Computed values

Crystal, Symmetry, System, Method, Average volume per atom [Å^3/atom], experiment
Mg₃Sb₂As₂P₂, No. 35, +0.5% strain applied along the [010] axis, PBEsol, 26.5, -
ScInO₂Se, No. 10, pressurized to 10 GPa, PBEsol, 15.1, -
SbPN₂Cl₄, No. 8, -, PBE+D3(BJ), 24.7, -
ordered NbSTe₀.₅Se₀.₅, No. 160, "biaxial ε_∥ = +0.75%, (0001) plane", PBE+D3(BJ), 21.0, -
AgLiS, No. 63, "biaxial ε_∥ = -1%, (010) plane", PBE+D3(BJ), 17.4, -
Pd2GeIn, C222, at 10 GPa, r2SCAN, 16.1, -
SrPd, No. 63, -, PET-MAD-S 1.6 (machine-learned potential), 27.2, -
zinc blende HgSe, No. 216, "biaxial ε_∥ = +1.2%, (001) plane", r2SCAN, 29.8, unstrained HgSe (F-43m): volume = 27.98 Å³/atom (diffraction)
Sn₄P₃, No. 166, -, rev-vdW-DF2, 23.5, -
BaVO2S, Pmm2, +2.25% uniaxial strain along [010], PBE, 17.8, -
A-type La₂O₃, -, -, r2SCAN, 16.4, La2O3 (Ia-3): volume = 18.62 Å³/atom (diffraction)
α-CaF₂, -, "biaxial ε_∥ = -1%, (001) plane", PET-OMat-S (machine-learned potential), 13.8, unstrained CaF2 (Fm-3m): volume = 13.59 Å³/atom (diffraction)
ZrNb₅N₆, No. 65, pressurized to 6 GPa, r2SCAN, 10.8, -
ordered PbTe₀.₇₅S₀.₂₅, No. 65, -, PET-MAD-S 1.6 (machine-learned potential), 31.1, -
K3Li2VF9, Amm2, -, PBE+U, 15.1, -
CsGeI₂Br, No. 47, -, PET-OMat-S (machine-learned potential), 40.8, -